Computed values

Calculations on the point defect Sc(Ta) in TaRe (No. 65) (substitution level 1/16) with r2SCAN yield a substitutional energy of 0.42 eV.
Calculations on a neutral Ge vacancy (site 2 of 9) in Ge3Si (P3m1) (48-atom cell) with HSE06 (remark: doubtful: the moment doesn't fit the electron count, so bands are partly filled on this k-mesh) yield a calculated ε(lowest unoccupied) − ε(highest occupied) of 0.000 eV, a total spin magnetic moment of the cell of 0.989 μ_B and a largest local magnetic moment (spin contribution) of 0.172 μ_B.
With rev-vdW-DF2, we obtain for ordered MoS1.5Se0.5 (No. 156) a cell length a of 3.200 angstrom and a unit-cell parameter c of 12.49 angstrom.
With LDA, we obtain for ordered In0.75Ga0.25P (No. 215) (remark: doubtful: it includes the strain energy of another functional's geometry) a formation energy referenced to the F-43m phases of InP and GaP of 15.91 meV per atom.
With r2SCAN, we obtain for the (110) surface of WMoN (I41md) (4.5 Å film) (remark: doubtful: it includes the strain energy of another functional's geometry) a specific surface energy of 2.93 J/m².
With PET-OMat-S+D3(BJ) (machine-learned potential), we obtain for ordered GaTe0.5Se0.5 (No. 156) a Hill-averaged shear modulus GH of 17.68 GPa, a Hill Young's modulus EH of 44.07 GPa, a C11 of 77.78 GPa, a C12 of 22.17 GPa, a C13 of 11.43 GPa and a C33 of 36.34 GPa.
Calculations on the point defect B(Al) (site 4 of 5) in InAl5N6 (No. 8) (substitution level 1/10) with r2SCAN (remark: doubtful: it includes the strain energy of another functional's geometry) yield a substitutional energy of 3.37 eV.
Calculations on a 2D sheet of WSeTe (No. 62) (2-layer) with PET-OMAD-S+D3(BJ) (machine-learned potential) yield a cleaving energy of 0.93 J/m².
Calculations on MoW3S8 (R3m) with PBEsol yield a hole effective mass (harmonic mean over directions) of 0.678 mₑ.
Calculations on a 2D sheet of 2H-TaS2 (3-layer) with MS2 yield a calculated bandgap of 0.00 eV.
Calculations on GaSbTe3 (R3m) with PBE+D3(BJ) yield an E_form of -0.14 eV atom⁻¹.
Calculations on the point defect Ti(Ta) (8-fold site) in Ta2Se (No. 129) (substitution level 1/16) with r2SCAN+D3(BJ) yield a density of states within about 0.4 eV of the Fermi energy of 0.476 states/eV per atom.
With PBEsol, we obtain for ScGaYAlN4 (No. 6) a bulk modulus of 149 GPa.
With PBEsol+SOC, we obtain for a sheet of WS2 an E_vac − E_VBM of 5.50 eV.
With WC, we obtain for Cd4SeTe3 (P3m1) a calculated largest Eg near the Fermi energy of 0.272 eV and a calculated ε(lowest unoccupied) − ε(highest occupied) of 0.272 eV.
Calculations on c-BP with HSE06@PBE yield a calculated direct gap Eg,dir of 4.298 eV. In the lab, BP (F-43m) shows a smallest direct gap of 4.25 eV (film, photo- and electroreflectance).
With PBE, we obtain for the point defect Ga(Sn) in SnF2 (No. 92) (substitution level 1/8) a total spin magnetic moment of the cell of 0.999 μ_B and a largest local magnetic moment (spin contribution) of 0.419 μ_B.
With PBE, we obtain for the (110) surface of HfTiNi2Sn2 (Pmn21) (3.8 Å film) an E_vac − E_VBM of 4.27 eV.
With PBEsol, we obtain for a (100) slab of α-WP2 (film thickness 11.1 Å) an average nearest-neighbor distance ⟨dNN⟩ of 2.405 angstrom, an extent of the slab's atomic coordinates along the surface normal of 9.435 angstrom and a min. internuclear distance of 2.239 angstrom.
With PBEsol+D3, we obtain for the point defect Au(Zn) in Mg2ZnS3 (No. 164) (substitution level 1/4) (remark: doubtful) a total spin magnetic moment of the cell of 0.323 μ_B and a largest local magnetic moment (spin contribution) of 0.092 μ_B.
With PBEsol, we obtain for a (100) slab of Cu3Al2 (No. 12) (film thickness 10.6 Å) a specific surface energy of 1.67 J/m².
With r2SCAN, we obtain for a 2D sheet of TaMoSe4 a cell length a of 3.407 angstrom, a b lattice parameter of 5.911 angstrom, an average nearest-neighbor distance ⟨dNN⟩ of 2.558 angstrom, a thickness t measured between outermost atomic centres of 3.330 angstrom and an average distance from Se to its 3 nearest neighbors of 2.567 angstrom.
With HSE06@PBE, we obtain for a (11-20) slab of wurtzite CdS (No. 186) (film thickness 6.3 Å) an EA of 3.90 eV. In the lab, CdS (P63mc) shows an electron affinity of 4.5 eV (approximate value).
With PBEsol, we obtain for Ni substituting for Ag (site 2 of 3) in LiAg2Br3 (P2/m) (1 in 8) a cell length a of 5.580 angstrom, a b lattice parameter of 5.613 angstrom, a unit-cell parameter c of 8.810 angstrom, an average bond length at the dopant site (6 nearest neighbors) of 2.630 angstrom and a change in average atomic volume of -2.165 %.